HSEsol gives monoclinic HfSiGe2O8 (space group C2/m) a calculated energy band gap of 4.26 eV.
r2SCAN gives Cd2ZnO3 (space group P-3m1) a calculated energy band gap of 0.32 eV.
rev-vdW-DF2 gives hexagonal tungsten ditelluride (space group P6_3mc) a calculated energy band gap of 0.00 eV. Experimentally, WTe2 (1T' monolayer, Pmn21) has a band gap of 0.06 eV (monolayer, film, doped, ARPES).
PBEsol+D3(BJ) predicts that SnCl3Br (space group Pmn21) (at 1 GPa) has a calculated energy band gap of 2.77 eV.
optB86b-vdW predicts that monoclinic C16H6S6 (space group C2/c) has a calculated energy band gap of 1.47 eV.
r²SCANh predicts that monoclinic Tl4C2Te5Se (space group C2) has a calculated energy band gap of 1.24 eV.
HSEsol gives MgCdAgInS4 (space group Cm) (+3.6% shear strain between [001] and [010]) a calculated energy band gap of 1.42 eV.
GW (G0W0 from HSE06) predicts that orthorhombic Ga2O2ClBr (space group Pmm2) has a calculated energy band gap of 5.51 eV.